When Zn4STe3 in R3m is calculated with r²SCAN, the ρ is 5.347 g/cm³, the mean nearest-neighbor separation is 2.526 Å, the cell length a is 4.207 Å, the unit-cell parameter c is 41.11 Å and the average nearest-neighbor distance at the 4-coordinate Zn site is 2.577 Å.

We ran r2SCAN+rVV10 on YCuAl₅ intermetallic in P4/mmm and found that its formation energy from the elements is -0.30 eV atom⁻¹.

When Ag1 Na2 O4 P1 in I4̄2m is calculated with PBEsol, the elastic constant C13 is 50.01 GPa, the elastic constant C33 is 86.39 GPa, the elastic constant C44 is 24.17 GPa, the Poisson's ratio (Voigt–Reuss–Hill average) is 0.355, the isotropic aggregate V_P is 5.011 km s⁻¹ and the polycrystalline shear wave velocity is 2.373 km s⁻¹.

When magnesium metasilicate post-perovskite in Cmcm is calculated with HISS (remark: without LO-TO splitting), the top zone-centre optical mode is 866 cm⁻¹. Experimentally, MgSiO3 (R-3) has a highest zone-centre phonon of 802 cm⁻¹ (powder, 293 K, Raman spectroscopy).

When Cs4 I2 O1 in I4/mmm is calculated with r²SCAN, the formation energy from the elements is -1.59 eV atom⁻¹.

We ran PBEsol on As1 I1 Li6 O5 in F4̄3m and found that its G_VRH is 34.14 GPa, its Hill Young's modulus E_H is 85.31 GPa, its elastic constant C11 is 96.41 GPa, its elastic constant C12 is 36.84 GPa and its elastic constant C44 is 37.40 GPa.

When sodium silver sulfide (NaAgS) in F4̄3m is calculated with HSE06, the calculated bandgap energy is 1.39 eV.

When Al3 As1 N1 P1 in Imm2 is calculated with vdW-DF-C09, the electron band mass is 0.15 m_e.

When gold germanide (Au₅Ge) in P1̄ is calculated with HSE06, the mean density of states in a window of roughly ±0.4 eV centred on E_F is 0.274 states/eV per atom.

When AgAlIn₂ intermetallic in Amm2 is calculated with PBEsol, the Poisson's ratio (Voigt–Reuss–Hill average) is 0.386, the isotropic aggregate V_P is 3.324 km s⁻¹, the polycrystalline shear wave velocity is 1.430 km s⁻¹ and the θ_D^el is 173.3 K.

When strontium ruthenium silver nitride (Sr₂RuAgN) in P4/mmm is calculated with HSE06, the formation energy from the elements is -0.34 eV atom⁻¹.

When Ge2 Si1 in I4₁/amd (+1% (110) biaxial strain) is calculated with HSE06, the calculated smallest valence-to-conduction band gap at the same k-point is 1.064 eV.

We ran r2SCAN+rVV10 on MgCu₅ intermetallic in P6/mmm and found that its mean density of states in a window of roughly ±0.2 eV centred on E_F is 0.316 states/eV per atom.

We ran PBEsol on manganese mercury chloride (MnHgCl₂) in C2/m and found that its total magnetic moment per atom is 0.00 Bohr magnetons per atom.

We ran PBEsol on vanadium niobium phosphide (VNbP₂) in Pmc2₁ (in the unit cell of VWP₂) (remark: doubtful) and found that its e-ph coupling constant is 0.236 and its electronic mean free path ℓ at 300 K is 6.093 nm.

When magnesium cadmium zinc sulfide (MgCd₂Zn₅S₈) in P3m1 is calculated with PET-OMat-S+D3(BJ) (machine-learned potential), the lowest q = 0 optical phonon frequency ν_opt (minus sign if imaginary) is 24.38 cm⁻¹, the lattice thermal conductivity (κ_xx + κ_yy + κ_zz)/3 at 300 K is 8.043 W m⁻¹ K⁻¹, the lattice thermal conductivity perpendicular to the c axis at 300 K is 9.074 W m⁻¹ K⁻¹, the lattice thermal conductivity κ_L along c at 300 K is 5.982 W m⁻¹ K⁻¹ and the average lattice thermal conductivity of the isotopically pure crystal at 300 K is 8.427 W m⁻¹ K⁻¹.

We ran MS2 on Br1 Cl1 I1 In1 Mg1 in Pmmm (remark: doubtful: it includes the strain energy of another functional's geometry) and found that its energy of mixing ΔE_mix (reference states: MgInBr₂Cl and MgInI₂Cl, both in space group P4/mmm) is 3.833 meV atom⁻¹.

We ran r²SCAN on As3 B1 Ga3 N1 in Pmm2 (remark: without LO-TO splitting) and found that its top zone-centre optical mode is 614 cm⁻¹.

When barium lanthanum silver sulfide (BaLaAgS₃) in Cmcm (under uniaxial strain of +3% in the [001] direction) is calculated with r2SCAN+SOC, the mean atomic volume is 26.8 Å3/atom.

When Sr₂CoIrIn₄ intermetallic in Amm2 is calculated with vdW-DF2 (remark: doubtful: it relaxed to a cell whose proportions differ from the given one's by over 8%), the mean atomic volume is 26.4 Å3/atom.

When Sc₃Ni₂Ga intermetallic in P4/mmm is calculated with PBEsol, the mean density of states in a window of roughly ±0.2 eV centred on E_F is 0.665 states/eV per atom, the G_VRH is 49.19 GPa, the Hill Young's modulus E_H is 127.8 GPa, the elastic constant C11 is 161.4 GPa, the elastic constant C12 is 81.47 GPa and the elastic constant C13 is 80.23 GPa.

We ran r²SCAN on LiBaN in P42/mmc and found that its formation energy from the elements is -0.54 eV atom⁻¹.

We ran HSE06 on Al1 As1 Ga1 In1 P2 in C222₁ and found that its mean atomic volume is 22.9 Å3/atom.

We ran PET-OMAD-S (machine-learned potential) on Lu2 Sb1 Te1 in C2/m (remark: doubtful: it relaxed to a cell whose proportions differ from the given one's by over 8%) and found that its mean atomic volume is 27.4 Å3/atom.

When La1 O4 Sc3 Se4 in C2 is calculated with PBEsol, the incompressibility is 102 GPa.

We ran r²SCAN on Bi2 F1 O4 Tl1 in C2/m and found that its lowest q = 0 optical phonon frequency ν_opt (minus sign if imaginary) is 50.76 cm⁻¹, its mean electronic dielectric constant ε_∞ is 5.912 and its direction-averaged n(0) is 2.432.

We ran r2SCAN+D3(BJ) on Cl1 Te1 V1 in C2/m and found that its incompressibility is 36 GPa.

When TaSi in Cmcm is calculated with AM05, the mean density of states in a window of roughly ±0.2 eV centred on E_F is 0.521 states/eV per atom and the mean carrier speed at the Fermi energy is 5.443 10⁵ m/s.

When ZrTiCu₄In₂ intermetallic in P4/mmm is calculated with SCAN, the formation energy from the elements is -0.26 eV atom⁻¹.

When YSc5Al4 in P4/mmm is calculated with r2SCAN+D3(BJ)-ATM, the formation energy from the elements is -0.39 eV atom⁻¹.

When CaLaCoNi intermetallic in Amm2 is calculated with PBEsol, the formation energy from the elements is -0.06 eV atom⁻¹.

We ran PBEsol on LiYS2 in I41/amd (+1.6% biaxial strain in the (001) plane, other dimensions held) and found that its lowest q = 0 optical phonon frequency ν_opt (minus sign if imaginary) is 103.1 cm⁻¹, its mean electronic dielectric constant ε_∞ is 6.206, its direction-averaged n(0) is 2.491 and its birefringence Δn (n_e − n_o) is -0.041.